DFT results

HSE06 predicts that the iron nickel boride Fe2NiB [I-4] (uniaxial ε_[100] = +4.5%, ε_⊥ = 0) has a magnetic moment of 1.6 μB per atom.
PBEsol gives Sc2O3 [Pbcn] a volume of 11 Å³ per atom. In the lab, Sc2O3 (Ia-3) shows a volume of 11.96 Å³/atom (diffraction).
PET-OMat-S (machine-learned potential) gives Sn3GeSi8 [Cm] (-1.5% axial strain in the [001] direction) an energy relative to the unstrained cell of 1.419 meV/atom and a uniaxial stress, positive in tension of -1.170 GPa.
r2SCAN predicts that the strontium niobium selenide SrNb2Se6 [P-31m] has a hole mass (harmonic mean over directions) of 0.480 m_e and a median energy of the optical transitions of 2.034 eV.
DD-r²SCANH gives β-tellurium dioxide [Pbca] (-1.6% axial strain in the [001] direction) a calculated smallest direct gap of 4.056 eV. Measurements on unstrained TeO2 (Pbca) find an optical gap of 3.7 eV (optical absorption).
r2SCAN gives Fe2GaC [P63/mmc] (remark: not the ground state) a formation energy of 0.1 eV per atom.
TPSS gives CsKCa2Sb2 [P4mm] (on the lattice of CsKCa2Bi2) an onset of strong absorption (10 per μm) of 2.076 eV, a reflectance at 589 nm of 31.98 %, a refractive index at 589 nm of 3.521, an extinction coefficient at 589 nm of 0.515, a refractive index at 193 nm of 0.928 and an extinction coefficient at 193 nm of 1.010.
r2SCAN gives MgBeSi2As4 [I-4] a hole mass (harmonic mean over directions) of 0.270 m_e.